DFT results

Rb<sub>2</sub>PtSnSe<sub>4</sub> (I4/mcm, tetragonal) by r2SCAN+rVV10 -> formation energy -0.9 eV per atom
Mn<sub>2</sub>FeOs<sub>2</sub>Ir (P4/mmm, tetragonal) by r2SCAN -> formation energy -0.1 eV per atom
Ti<sub>6</sub>Ni<sub>17</sub>Ge<sub>4</sub>Si<sub>3</sub> (Fmm2, orthorhombic) by r2SCAN -> shear modulus 93 GPa, Young's modulus 243 GPa
GdAg<sub>7</sub>Mn<sub>7</sub>InF<sub>48</sub> (P1, triclinic) by r2SCAN+U -> volume 13 Å³ per atom
hexagonal diamond Si (P63/mmc) by r2SCAN -> volume 20 Å³ per atom; vs expt.: Si (Fd-3m): volume 20.02 Å³/atom (298 K, diffraction)
Ag<sub>5</sub>Hg<sub>2</sub>In<sub>5</sub>(SO<sub>4</sub>)<sub>12</sub> (P2, monoclinic) by HSE06 -> volume 14 Å³ per atom
VW<sub>2</sub>O<sub>6</sub> (P4<sub>2</sub>/mnm, tetragonal) by r2SCAN -> magnetic moment 0.0 μB per atom
Sr7AuTa32O88 (C2) by r2SCAN -> volume 13 Å³ per atom